DFT results

formula, space group, system, theory, remark, result, experimental value
KRb3Pd2H4, Amm2, -, DFT (r2SCAN), -, volume 23.0 Å³/atom, -
MgTiNi4, F-43m, in the MgHfNi4 lattice, DFT (LDA), -, density of states within about 0.2 eV of the Fermi level 0.725 states/eV per atom, -
Y2AlSi2, Immm, -0.5% biaxial strain in the (001) plane, DFT (r2SCAN), -, lowest optical phonon at the zone centre (negative if imaginary) 146.4 cm⁻¹, -
PtCu2, I4/mmm, -, optPBE-vdW, -, density of states within about 0.2 eV of the Fermi level 0.379 states/eV per atom; mean Fermi velocity 7.777 10⁵ m/s, -
Zr5NbN6, P-6m2, -, DFT (r2SCAN), -, density of states within about 0.4 eV of the Fermi level 0.288 states/eV per atom, -
Sc2ZnGeO6, R3, +3.6% shear strain between [11-20] and [1-100], r2SCAN+D3(BJ)-ATM, -, mean electronic relative permittivity 4.283; long-wavelength refractive index (mean over directions) 2.070, -
Ge7Sn3, Imm2, -, DFT-PBEsol, -, formation energy 0.04 eV/atom, -
Li2Ga2Se3S, C2, -, DFT-PBEsol, -, static dielectric constant 8.5, -
Cd3Be2S4Te, R3m, -, DFT (r2SCAN), -, density 4.498 g/cm³; mean distance to the nearest neighbour 2.325 Å; lattice constant a 3.976 Å; lattice constant c 49.43 Å; mean distance from the Be site to its 4 nearest neighbours 2.327 Å, -
Tl4CuAg3S4, I-42m, -, hybrid DFT (HSE06), doubtful: it includes the strain energy of another functional's geometry, energy of mixing from TlCuS and TlAgS in the P4/nmm structure 15.14 meV/atom, -
FeGe2, P42/mnm, -, DFT-PBEsol, -, elastic constant C44 73.57 GPa; Poisson's ratio (Hill average) 0.289, -
Pd5Au, P4/mmm, -, DFT (LDA), doubtful, density of states within about 0.2 eV of the Fermi level 1.672 states/eV per atom, -
PbGeSi, C2/m, -, PET-OMat-S (machine-learned potential), "metallic, and in good metals electrons carry most of the heat; the lattice part leaves out scattering by electrons, so may be too high", lowest optical phonon at the zone centre (negative if imaginary) 21.83 cm⁻¹; mean lattice thermal conductivity at 300 K 5.551 W/(m K); mean lattice thermal conductivity at 300 K with a single isotope of each element 5.642 W/(m K), -
Mo3Ge4Si2, C222, in the Ta3Ge4Si2 lattice, DFT (r2SCAN), -, mean distance to the nearest neighbour 2.608 Å; mean distance from the Mo site to its 10 nearest neighbours 2.757 Å, -
InAl2PAs2, P3m1, -1% uniaxial deformation along [0001], PET-MAD-S 1.6 (machine-learned potential), -, "energy relative to the unstrained cell 0.933 meV/atom; uniaxial stress, positive in tension -1.240 GPa", -
zinc metagermanate (ZnGeO3), Amm2, -, hybrid DFT (HSE06), -, theoretical smallest direct gap 3.294 eV, -
VCoSi, F-43m, (001)-plane biaxial strain: +2.4%, DFT-PBEsol, -, lowest optical phonon at the zone centre (negative if imaginary) 281.0 cm⁻¹; mean lattice thermal conductivity at 300 K 47.05 W/(m K); lattice thermal conductivity across the c axis at 300 K 44.99 W/(m K); lattice thermal conductivity along the c axis at 300 K 51.19 W/(m K); mean lattice thermal conductivity at 300 K with a single isotope of each element 47.78 W/(m K), -
Cs2CdTe2, Ibam, in the Fr2CdTe2 lattice, DFT (r2SCAN), -, theoretical smallest direct gap 2.368 eV, -
CaGe, Cmcm, -, DFT (LDA), -, density of states within about 0.2 eV of the Fermi level 0.457 states/eV per atom; mean Fermi velocity 4.050 10⁵ m/s, -
AgBiS, Pnma, in the AgSbS lattice, optB88-vdW, -, density of states within about 0.4 eV of the Fermi level 0.095 states/eV per atom, -
PtZrF6, R-3, -, DFT-PBEsol, doubtful, volume 17.0 Å³/atom, -
zinc tin antimonide (ZnSnSb2), I-42d, -3% uniaxial deformation along [110], DFT (r2SCAN), -, volume 31.0 Å³/atom, -
Ti6PdSb2, P-62m, -, DFT (r2SCAN), -, volume 18.0 Å³/atom, -
In4BiSb3S12, Pm, -, DFT-PBEsol, -, volume 23.3 Å³/atom, -
Sc3AlB8, P6/mmm, -, DFT-PBEsol, -, density of states within about 0.4 eV of the Fermi level 0.239 states/eV per atom; shear modulus (Hill average) 186.3 GPa; Young's modulus (Hill average) 427.6 GPa; elastic constant C11 523.6 GPa; elastic constant C12 81.43 GPa; elastic constant C13 56.36 GPa, -
LaPdSi, I41md, +1.5% uniaxial strain along [110], hybrid DFT (HSE06), -, "density of states within about 0.2 eV of the Fermi level 0.458 states/eV per atom; energy relative to the unstrained cell 1.463 meV/atom; uniaxial stress, positive in tension 1.355 GPa", -
argon (Ar), Pm-3n, -, RS-DDH, -, theoretical band gap 13.99 eV, Ar (Fm-3m): band gap = 14.16 eV (limit of the j=3/2 exciton series)
ScWN3, Pmc2_1, -, mTASK, -, hole mass (harmonic mean over directions) 0.931 m_e, -
LiAuSn, P6_3/mmc, -, DFT (LDA), -, volume 18.4 Å³/atom, volume = 19.01 Å³/atom (diffraction)
Ag4TeSe5, I4/m, -, DFT-PBEsol, -, lowest optical phonon at the zone centre (negative if imaginary) 53.59 cm⁻¹, -
ScAgCd2, Fm-3m, (111)-plane biaxial strain: +0.8%, DFT (r2SCAN), -, lattice constant a 6.828 Å; density 7.881 g/cm³; mean distance to the nearest neighbour 2.929 Å; shortest distance from Cd to its first shell of neighbours 2.925 Å; longest distance from Cd to its first shell of neighbours 2.967 Å; strain normal to the (111) plane -0.407 %, -
Ni7Ag, Fm-3m, -, rev-vdW-DF2, doubtful, density of states within about 0.2 eV of the Fermi level 1.556 states/eV per atom, -